DFT results

formula & space group & case & functional & remark & result & experiment \\
\hline
L21 SnMnNi$_2$ & - & - & SevenNet-l3i5 (machine-learned potential) & - & single-crystal elastic constant C11 129.6 GPa; single-crystal elastic constant C12 136.6 GPa; single-crystal elastic constant C44 69.19 GPa & - \\
Ba2CaB2O6 & C2/m & -3% biaxial strain in the (001) plane, other dimensions held & PBEsol & - & strain energy 23.72 meV atom⁻¹; ⟨σ$_∥$⟩ (tension positive) -9.658 GPa & - \\
ZrCl$_3$ & P6$_3$/mcm, hexagonal & (10$\bar{1}$0) in-plane biaxial strain of -3.6% & PBE+D3(BJ) & - & lattice parameter c 5.782 angstrom; ρ 3.359 g/cc; average distance from each atom to its closest neighbor 2.525 angstrom; shortest Zr–X distance (X in the first shell) 2.519 angstrom; largest Zr–ligand distance in the first coordination shell 2.530 angstrom; ε$_⊥$ (normal to the (10$\bar{1}$0) plane) 1.985 % & unstrained ZrCl3 (hexagonal): density = 3 g/cm³; unstrained ZrCl3 (β, P63/mcm): a = 6.384, c = 6.134 Å \\
PbTaSe$_2$ & P$\bar{6}$m2, hexagonal & -2% uniaxial strain parallel to [11$\bar{2}$0] & PET-MAD-S 1.6 (machine-learned potential) & - & average volume per atom 24.5 Å^3/atom & unstrained PbTaSe2 (P-6m2): volume = 23.96 Å³/atom (diffraction) \\
NbTaCs$_2$O$_6$ & Pmm2, orthorhombic & - & PBE & without LO-TO splitting & ω$_{max}$(Γ) 847 cm⁻¹ & - \\
AlSe & C2/m, monoclinic & - & PET-OMat-S+D3(BJ) (machine-learned potential) & without LO-TO splitting & ω$_{max}$(Γ) 459 cm⁻¹ & - \\
Zn8S7Se & Pm & - & PET-MAD-S 1.6+D3(BJ) (machine-learned potential) & - & average volume per atom 19.7 Å^3/atom & - \\
GeSi$_3$ & P3m1, trigonal & (10$\bar{1}$0) in-plane biaxial strain of +2% & Tersoff (force field) & without LO-TO splitting & ω$_{max}$(Γ) 505 cm⁻¹ & Si0.75Ge0.25 (diamond-type random alloy, Fd-3m): highest zone-centre phonon = 502 cm⁻¹ (film, 300 K, Raman scattering) \\
B1 SrSe & - & +2.4% strain along [001], no Poisson relaxation & PBE0 & - & computed minimum direct band gap 4.445 eV & unstrained SrSe (NaCl structure, Fm-3m): smallest direct gap = 4.47 eV (2 K, at X) \\
HgTlPt$_2$Mg$_2$Si$_2$ & P3m1, trigonal & (0001) in-plane biaxial strain of +2.4%, no out-of-plane cell relaxation & SevenNet-l3i5 (machine-learned potential) & - & strain energy 12.48 meV atom⁻¹; ⟨σ$_∥$⟩ (tension positive) 3.783 GPa & - \\
Ag$_7$InO$_4$ & R$\bar{3}$m, rhombohedral & - & PBE & - & direction-averaged hole mass m$_h$ (harmonic mean) 0.343 mₑ & - \\
alpha-Bi & - & - & PW91 & doubtful & density of states N(E) averaged over approximately E$_F$ ± 0.4 eV 0.191 states/eV per atom & - \\
Zr$_5$C$_2$N$_3$ & R$\bar{3}$m, rhombohedral & (0001) in-plane biaxial strain of -1.5% & PBEsol & - & density of states N(E) averaged over approximately E$_F$ ± 0.2 eV 0.246 states/eV per atom; strain energy 9.194 meV atom⁻¹; ⟨σ$_∥$⟩ (tension positive) -8.079 GPa & - \\
CeOSe & F-43m & on the lattice of CeOS & HSE06 & - & computed E$_g$ 2.27 eV & - \\
double perovskite YNaCs$_2$Cl$_6$ & - & - & PBEsol & - & electron effective mass m* 1.62 mₑ & - \\
HfSiN$_2$ & P$\bar{6}$m2, hexagonal & - & PET-OMat-S (machine-learned potential) & - & ΔH$_f$ -0.42 eV atom⁻¹ & - \\
MnFe2Co8Ni & Cmm2 & -3.6% biaxial strain in the (001) plane, other dimensions held & PBE & doubtful & strain energy 39.27 meV atom⁻¹ & - \\
Li2MgPb & Fm-3m & - & LDA & - & density of states N(E) averaged over approximately E$_F$ ± 0.2 eV 0.243 states/eV per atom; ⟨v$_F$⟩ 8.788 10⁵ m/s; directionally averaged bare plasma frequency 5.102 eV; direction-averaged ρλ 17.66 10⁻¹⁶ Ω m² & - \\
SnS & - & atomically thin sheet & PBE & - & direction-averaged hole mass m$_h$ (harmonic mean) 0.249 mₑ & - \\
AlSb & F-43m & +4.5% biaxial strain in the (111) plane, other dimensions held & LDA & - & computed E$_g$ 0.48 eV & unstrained AlSb (F-43m): band gap = 1.65 eV (300 K) \\
zinc-blende BP & - & (110) in-plane biaxial strain of +1.2% & MACE-MPA-0 (machine-learned potential) & - & average volume per atom 11.8 Å^3/atom & unstrained BP (F-43m): volume = 11.68 Å³/atom (diffraction) \\
K₂HgTiTe₄ & I4̄2m & under biaxial strain of -4.5% in the (001) plane & PBE & - & ε$_⊥$ (normal to the (001) plane) 2.598 % & - \\
Sn3S5Se & P3m1 & +2% uniaxial strain along [11-20] & PBE+D3(BJ) & - & strain averaged over the two transverse directions -0.612 % & - \\
Sn$_3$N$_4$ & I$\bar{4}$3d, cubic & - & PBE & - & Voigt–Reuss–Hill shear modulus 43.65 GPa; Young's modulus (Voigt–Reuss–Hill average) 111.1 GPa; single-crystal elastic constant C11 107.8 GPa; single-crystal elastic constant C12 68.56 GPa; single-crystal elastic constant C44 73.93 GPa & Sn3N4 (γ, spinel, Fd-3m): shear modulus = 64 GPa (nanoindentation) \\
cubic Mg$_2$Ge & - & - & PBEsol & - & ΔH$_f$ -0.29 eV atom⁻¹ & formation enthalpy = -115 kJ/mol \\
Si$_3$Sn & P$\bar{4}$m2, tetragonal & (001) in-plane biaxial strain of -0.8% & r²SCAN & - & average volume per atom 23.2 Å^3/atom & - \\
SnSi$_3$C$_2$Ge$_2$ & Cm, monoclinic & - & SevenNet-l3i5 (machine-learned potential) & doubtful: it relaxed to a cell whose proportions differ from the given one's by over 8% & ΔH$_f$ 0.24 eV atom⁻¹ & - \\
InHF2 & P4/mmm & - & MS2 & - & average volume per atom 16.3 Å^3/atom & - \\
MoTaN$_2$ & Imm2, orthorhombic & -1.2% uniaxial strain parallel to [010] & PET-OMAD-S (machine-learned potential) & - & strain energy 2.514 meV atom⁻¹; stress along the uniaxial loading direction (positive for tension) -6.516 GPa & - \\
Al$_3$GaB$_2$N$_6$ & P3m1, trigonal & - & PBE & - & electron effective mass m* 0.44 mₑ & - \\
zinc-blende GaP & F-43m & at 4 GPa & PBEsol & - & Voigt–Reuss–Hill shear modulus 54.81 GPa; Young's modulus (Voigt–Reuss–Hill average) 139.5 GPa; single-crystal elastic constant C11 151.9 GPa; single-crystal elastic constant C12 77.13 GPa; single-crystal elastic constant C44 70.85 GPa & GaP (F-43m) at ambient pressure: shear modulus = 56.5 GPa, Young's modulus = 142 GPa, C11 = 142 GPa (293 K), C12 = 62.53 GPa (single crystal, 300 K), C44 = 71.6 GPa (293 K) \\
YGdSi$_4$ & I$\bar{4}$m2, tetragonal & strained +1.12% in shear between [001] and [100] & PBEsol & - & average distance from each atom to its closest neighbor 2.560 angstrom; shortest Y–X distance (X in the first shell) 3.020 angstrom; largest Y–ligand distance in the first coordination shell 3.135 angstrom & - \\